Within MACE-MPA-0 (machine-learned potential), AuNaTe (P6$_{3}$/mmc, #194) (ε = +1% along [0001], all other strain components zero) is found to have a lowest ω$_{opt}$(Γ) (< 0 if imaginary) of 13.16 cm^-1.
SnGeO$_{4}$ (P2$_{1}$/c, #14) (+1.6% isotropic strain within the (001) plane) was studied in GGA-PBEsol, where its lowest ω$_{opt}$(Γ) (< 0 if imaginary) equals 64.60 cm^-1.
Within MACE-MPA-0 (machine-learned potential), RuZrSr$_{2}$O$_{6}$ (I4/m, #87) is found to have a lowest ω$_{opt}$(Γ) (< 0 if imaginary) of -44.48 cm^-1.
CuPt-ordered Ga$_{2}$PAs (R3m, #160) (uniaxially strained by +1.5% along [11$\bar{2}$0]) was studied in MACE-MPA-0+D3(BJ) (machine-learned potential), where its lowest ω$_{opt}$(Γ) (< 0 if imaginary) equals 71.35 cm^-1.
Within r²SCAN, rock-salt ZrN (Fm-3m) (+2.4% biaxial strain in the (001) plane) is found to have a lowest ω$_{opt}$(Γ) (< 0 if imaginary) of 424.0 cm^-1.
When unstrained Li3PO4 (Pmn21) is measured, the refractive index is 1.553 (at 589 nm, least principal value, optical mineralogy). β-Li$_{3}$PO$_{4}$ (Pmn2$_{1}$, #31) (-0.75% isotropic strain within the (100) plane) was studied in GGA-PBE, where its lowest ω$_{opt}$(Γ) (< 0 if imaginary) equals 160.6 cm^-1, its relative permittivity ε$_{r}$ (electronic contribution, averaged over directions) equals 2.534 and its polarization-averaged long-wavelength refractive index equals 1.592.
Mo$_{3}$WS$_{8}$ (P$\bar{6}$m2, #187) (-2.4% isotropic strain within the (0001) plane) was studied in GFN1-xTB (tight binding) (remark: doubtful: it relaxed to a cell whose proportions differ from the given one's by over 8%), where its lowest ω$_{opt}$(Γ) (< 0 if imaginary) equals 15.14 cm^-1.
IrAl2 (Fm-3m) was studied in DFT-LDA, where its lowest ω$_{opt}$(Γ) (< 0 if imaginary) equals 249.8 cm^-1.
Experimentally, HfSiO4 (phase not stated) has an electronic permittivity of 3.8. HfSiO$_{4}$ (Cmmm, #65) was studied in GGA-PBEsol, where its lowest ω$_{opt}$(Γ) (< 0 if imaginary) equals 141.8 cm^-1 and its relative permittivity ε$_{r}$ (electronic contribution, averaged over directions) equals 4.319.
Within MACE-MPA-0 (machine-learned potential), RuZrGe$_{2}$Si$_{2}$ (C2, #5) is found to have a lowest ω$_{opt}$(Γ) (< 0 if imaginary) of -25.18 cm^-1.
Within DFT-LDA, Na$_{3}$PO$_{4}$ (I$\bar{4}$2m, #121) (keeping the Na$_{3}$VO$_{4}$ lattice) is found to have a lowest ω$_{opt}$(Γ) (< 0 if imaginary) of 134.6 cm^-1.
GaScYN$_{3}$ (P3m1, #156) was studied in PET-OMat-S (machine-learned potential), where its lowest ω$_{opt}$(Γ) (< 0 if imaginary) equals 76.72 cm^-1.
Within r²SCAN, AlB2-type VB$_{2}$ is found to have a lowest ω$_{opt}$(Γ) (< 0 if imaginary) of 480.3 cm^-1.
Within GGA-PBEsol, elpasolite LaNaCs$_{2}$Cl$_{6}$ is found to have a lowest ω$_{opt}$(Γ) (< 0 if imaginary) of -35.04 cm^-1, a relative permittivity ε$_{r}$ (electronic contribution, averaged over directions) of 2.798, a polarization-averaged long-wavelength refractive index of 1.673 and a n$_{e}$ − n$_{o}$ of 0.000.
Within MS2, an isolated sheet of BN (+0.75% in-plane biaxial strain) is found to have a lowest ω$_{opt}$(Γ) (< 0 if imaginary) of 813.8 cm^-1.
Cu$_{2}$O (Pn$\bar{3}$m, #224) (uniaxially strained by -0.75% along [001]) was studied in GGA-PBE, where its lowest ω$_{opt}$(Γ) (< 0 if imaginary) equals 65.90 cm^-1.
Within GGA-PBE, TiPbBa$_{2}$O$_{6}$ (Fm$\bar{3}$m, #225) (remark: doubtful) is found to have a lowest ω$_{opt}$(Γ) (< 0 if imaginary) of -36.78 cm^-1.
Within DFT-LDA, In3PAs2 (I-4m2) (+3% biaxial strain in the (001) plane) is found to have a lowest ω$_{opt}$(Γ) (< 0 if imaginary) of 52.37 cm^-1.
Within SevenNet-0+D3(BJ) (machine-learned potential), Al$_{2}$ScInO$_{6}$ (P2$_{1}$/c, #14) is found to have a lowest ω$_{opt}$(Γ) (< 0 if imaginary) of -58.94 cm^-1.
Within GGA-PBE, Al$_{2}$GaSb$_{2}$As (P3m1, #156) is found to have a lowest ω$_{opt}$(Γ) (< 0 if imaginary) of 44.22 cm^-1.
H$_{2}$CdTiO$_{4}$ (Pm, #6) was studied in MACE-MPA-0 (machine-learned potential), where its lowest ω$_{opt}$(Γ) (< 0 if imaginary) equals 95.77 cm^-1.
PtCoLaSi$_{2}$ (I$\bar{4}$m2, #119) was studied in PET-OMat-S (machine-learned potential), where its lowest ω$_{opt}$(Γ) (< 0 if imaginary) equals 113.3 cm^-1.
delafossite InCuO$_{2}$ (R$\bar{3}$m, #166) was studied in PW91, where its lowest ω$_{opt}$(Γ) (< 0 if imaginary) equals 121.2 cm^-1.
Within GGA-PBE, SnGe3 (P-3m1) (+4.5% biaxial strain in the (0001) plane) is found to have a lowest ω$_{opt}$(Γ) (< 0 if imaginary) of 36.59 cm^-1.
Within PET-OMat-S (machine-learned potential), InBSb$_{2}$ (P3m1, #156) is found to have a lowest ω$_{opt}$(Γ) (< 0 if imaginary) of 38.56 cm^-1.
An isolated sheet of VS$_{2}$ (+2% in-plane biaxial strain) was studied in SevenNet-l3i5+D3(BJ) (machine-learned potential), where its lowest ω$_{opt}$(Γ) (< 0 if imaginary) equals 187.6 cm^-1.
Within MACE-MPA-0+D3(BJ) (machine-learned potential), Al$_{2}$YLaO$_{6}$ (P4/mmm, #123) is found to have a lowest ω$_{opt}$(Γ) (< 0 if imaginary) of -36.45 cm^-1.
antifluorite SnMg$_{2}$ (Fm$\bar{3}$m, #225) was studied in r²SCAN, where its lowest ω$_{opt}$(Γ) (< 0 if imaginary) equals 194.5 cm^-1.
Within r²SCAN, MgCsBr3 (P63/mmc, no. 194) (on the lattice of CsCdBr3) is found to have a lowest ω$_{opt}$(Γ) (< 0 if imaginary) of 17.54 cm^-1, a relative permittivity ε$_{r}$ (electronic contribution, averaged over directions) of 2.806, a polarization-averaged long-wavelength refractive index of 1.675 and a n$_{e}$ − n$_{o}$ of 0.024.
NiAs-type MnSe (under biaxial strain of +3% in the (0001) plane, other dimensions fixed) was studied in GGA-PBE, where its lowest ω$_{opt}$(Γ) (< 0 if imaginary) equals 62.42 cm^-1.
Within GFN1-xTB (tight binding), SnGe$_{2}$Si$_{2}$ (R3m, #160) is found to have a lowest ω$_{opt}$(Γ) (< 0 if imaginary) of 27.11 cm^-1.
Within Stillinger-Weber (force field), HgCdSe$_{2}$ (P3m1, #156) (uniaxially strained by -2.4% along [1$\bar{1}$00]) is found to have a lowest ω$_{opt}$(Γ) (< 0 if imaginary) of 58.28 cm^-1.